trigonal C1 Ge4 Si1 (space group P3m1, #156), -3% equibiaxial strain in (0001) | DFT (r2SCAN) | density of states within about 0.2 eV of the Fermi energy: 0.143 states/eV per atom | strain energy per atom: 21.59 meV/atom | average in-plane stress (tensile positive): -6.112 GPa
tetragonal Co1 Ru3 Ta4 (space group I4/mmm, #139) | OFR2 | density of states within about 0.2 eV of the Fermi energy: 0.858 states/eV per atom | spin polarization near the Fermi level: -5.56 % | largest local magnetic moment (spin contribution): 1.390 μB
monoclinic Cu1 Pt1 Zn4 (space group C2/m, #12) | LDA (VWN) | density of states within about 0.2 eV of the Fermi energy: 0.300 states/eV per atom
CdSr2RhO5 (space group Immm), -0.75% biaxial strain in the (001) plane | hybrid DFT (HSE06) (remark: doubtful: the k-mesh, or the interpolation on it, may be too coarse) | density of states within about 0.2 eV of the Fermi energy: 0.089 states/eV per atom
monoclinic Al1 Cu4 Li1 (space group C2/m, #12) | hybrid DFT (HSE06) | density of states within about 0.2 eV of the Fermi energy: 0.238 states/eV per atom
orthorhombic Ge1 La1 O1 Zn2 (space group Cmcm, #63), at the lattice parameters of LaZn2GeC | DFT (PBEsol) | density of states within about 0.2 eV of the Fermi energy: 0.458 states/eV per atom
trigonal Mo2 S2 Se4 Ti1 (space group P3m1, #156) | MS-B86bl | density of states within about 0.2 eV of the Fermi energy: 0.239 states/eV per atom
tetragonal Au6 Ba2 Ge1 Si1 (space group P4mm, #99), at 6 GPa | mBEEF (remark: doubtful: the k-mesh, or the interpolation on it, may be too coarse) | density of states within about 0.2 eV of the Fermi energy: 0.411 states/eV per atom
orthorhombic Ta3 Ti2 V3 (space group Immm, #71), at 20 GPa | N12 | density of states within about 0.2 eV of the Fermi energy: 1.515 states/eV per atom
Fe (space group Fm-3m) | DFT (r2SCAN) | density of states within about 0.2 eV of the Fermi energy: 0.797 states/eV per atom | Fermi-surface average of v_F: 4.508 10⁵ m/s | spin polarization near the Fermi level: -66.70 %
tetragonal In1 N1 Pb1 (space group P4/nmm, #129) | r²SCAN+rVV10 | density of states within about 0.2 eV of the Fermi energy: 0.309 states/eV per atom
Ga2GeN (space group P63/mmc), at 3 GPa | rSCAN | density of states within about 0.2 eV of the Fermi energy: 0.307 states/eV per atom
cubic Cd1 Y1 (space group Pm-3m, #221), at the lattice parameters of ZnY | DFT (r2SCAN) | density of states within about 0.2 eV of the Fermi energy: 0.942 states/eV per atom | Fermi-surface average of v_F: 3.596 10⁵ m/s | isotropic shear modulus μ (Hill approximation): 38.91 GPa | aggregate Young's modulus Y (VRH): 104.1 GPa | elastic stiffness c11: 129.4 GPa | elastic stiffness c12: 95.94 GPa
D019 Fe3Ga (space group P6_3/mmc, #194) | DFT (PBEsol) | density of states within about 0.2 eV of the Fermi energy: 0.756 states/eV per atom | spin polarization near the Fermi level: 6.47 % | largest local magnetic moment (spin contribution): 2.154 μB | spin-orbit-induced magnetic anisotropy energy (positive for an easy axis): -0.157 meV/atom | magnetocrystalline anisotropy energy density (positive for an easy axis): -2.169 MJ/m³ | μ_orb of the most magnetic element: 0.051 μB [experiment: Fe3Ga (Fm-3m): ordered moment = 2.5 μB (for Fe)]
PbSe (space group Pm-3m) | DFT (LDA) (remark: doubtful) | density of states within about 0.2 eV of the Fermi energy: 0.509 states/eV per atom
Ba3Zn2Pb2Ge2 (space group Cm), on the lattice of Ba3Zn2Sn2Pb2 | hybrid DFT (HSE06) | density of states within about 0.2 eV of the Fermi energy: 0.112 states/eV per atom
cubic Pd2 Y1 (space group Fd-3m, #227) | DFT (PBEsol) (remark: doubtful: two programs disagree under PBEsol) | density of states within about 0.2 eV of the Fermi energy: 0.486 states/eV per atom
tetragonal Np1 Sb1 Te1 (space group P4/nmm, #129) | DFT (PBEsol) (remark: doubtful) | density of states within about 0.2 eV of the Fermi energy: 2.659 states/eV per atom
1T-niobium diselenide | HSE06+D3(BJ) | density of states within about 0.2 eV of the Fermi energy: 0.498 states/eV per atom | Fermi-surface average of v_F: 5.421 10⁵ m/s
rhombohedral Mo1 S3 Se3 Sn2 (space group R3, #146) | TASK | density of states within about 0.2 eV of the Fermi energy: 0.263 states/eV per atom
tetragonal La1 Si2 Zn2 (space group P4/mmm, #123), at the lattice parameters of Mg2LaSi2 | DFT (r2SCAN) | density of states within about 0.2 eV of the Fermi energy: 0.298 states/eV per atom
orthorhombic Al2 Co1 Pd6 (space group Fmmm, #69) | WC | density of states within about 0.2 eV of the Fermi energy: 0.850 states/eV per atom | spin polarization near the Fermi level: -60.19 % | largest local magnetic moment (spin contribution): 1.762 μB
orthorhombic Al4 As4 P1 Sb1 (space group Imm2, #44), at 6 GPa | mBEEF | density of states within about 0.2 eV of the Fermi energy: 0.262 states/eV per atom
CdO (space group Fm-3m), -4.5% uniaxial strain along [001] | vdW-DF3-opt2 | density of states within about 0.2 eV of the Fermi energy: 0.145 states/eV per atom | strain energy per atom: 13.24 meV/atom | uniaxial tensile stress (negative in compression): -7.397 GPa
hexagonal Ir3 Re1 (space group P6_3/mmc, #194) | optB88-vdW (remark: doubtful) | density of states within about 0.2 eV of the Fermi energy: 0.799 states/eV per atom
tetragonal Fe6 Ge1 In1 (space group P4/mmm, #123) | DFT (r2SCAN) | density of states within about 0.2 eV of the Fermi energy: 0.467 states/eV per atom | spin polarization near the Fermi level: -7.37 % | largest local magnetic moment (spin contribution): 2.752 μB
orthorhombic Co1 Cu1 Nb1 W1 (space group Pmm2, #25) | DFT (PBEsol) | density of states within about 0.2 eV of the Fermi energy: 0.724 states/eV per atom | Fermi-surface average of v_F: 3.497 10⁵ m/s
rhombohedral As2 Ga4 N1 P1 (space group R3m, #160), at 5 GPa | DFT (PBEsol) | density of states within about 0.2 eV of the Fermi energy: 0.067 states/eV per atom
rhombohedral TiSe2 (titanium diselenide) (space group R-3m, #166) | rev-vdW-DF2 | density of states within about 0.2 eV of the Fermi energy: 0.317 states/eV per atom | Fermi-surface average of v_F: 3.696 10⁵ m/s
orthorhombic Au1 Cu3 Sr4 (space group Pmm2, #25) | BEEF-vdW | density of states within about 0.2 eV of the Fermi energy: 0.584 states/eV per atom
rhombohedral Ge4 Pt1 V2 (space group R-3m, #166), at the lattice parameters of PtNi2Ge4 | HISS | density of states within about 0.2 eV of the Fermi energy: 0.208 states/eV per atom | spin polarization near the Fermi level: 41.62 % | largest local magnetic moment (spin contribution): 2.099 μB
Mo3Co2NiSi3 (space group P3m1), +2% uniaxial strain along [1-100], other dimensions held | mBEEF | density of states within about 0.2 eV of the Fermi energy: 0.550 states/eV per atom